DFT results

| crystal | space group | system | experiment | theory | result |
|---|---|---|---|---|---|
| Ag2GaAlSe4 | #82 | - | - | r2SCAN+rVV10 | density 5.35 g/cm³; energy above competing phases 1 meV/atom; cohesive energy 3.59 eV/atom |
| Sc2O3 | R-3c | - | Sc2O3 (Ia-3): band gap 5.7 eV | DFT-r2SCAN | theoretical least direct gap 4.86 eV |
| BaGdO2 | R-3m | interstitial B | - | DFT-r2SCAN | binding energy of one added B atom -2.82 eV; volume that one added B atom takes up 22.0 Å³; change of the cell's net moment with one B atom added 0.39 μB |
| Na2Ti2Sb2O | #139 | pH: 7 | - | a Pourbaix diagram (r2SCAN+rVV10, with tabulated energies of ions and oxides) | driving force to decompose in water at pH 7 and 1.23 V 3.91 eV per atom; share of its atoms other than O and H that dissolve or leave as gas at pH 7 and 1.23 V 67 %; volume of the solids with oxygen that it turns into at pH 7 and 1.23 V, over its own 0.4 |